Within DFT (r2SCAN), Mo2NiC2 (I4/mmm, #139) is found to have a net moment of 0.0 μB/atom.
La3Ag4Sn4 (Immm, #71) was studied in DFT (r2SCAN), where its net moment equals 0.0 μB/atom.
Within DFT (r2SCAN), KLiFe2O4 (R3, #146) is found to have a net moment of 0.0 μB/atom.
Within DFT (r2SCAN), FeCl3 (C2/m, #12) is found to have a net moment of 0.0 μB/atom.
Within optB86b-vdW, CsSbSe2 (C2/c) is found to have a net moment of 0.0 μB/atom.
cubic BaFeO3 (Pm-3m) was studied in r2SCAN+U, where its net moment equals 0.8 μB/atom. As measured, BaFeO3 (Pm-3m) has a saturation moment per atom of 0.7 μB (cubic perovskite, powder, in a saturating field, magnetisation).
Within r2SCAN+rVV10, Na3SbSe3 (P213, #198) is found to have a net moment of 0.0 μB/atom.
Within r2SCAN0, Al2SiO5 (Cc, #9) is found to have a net moment of 0.0 μB/atom.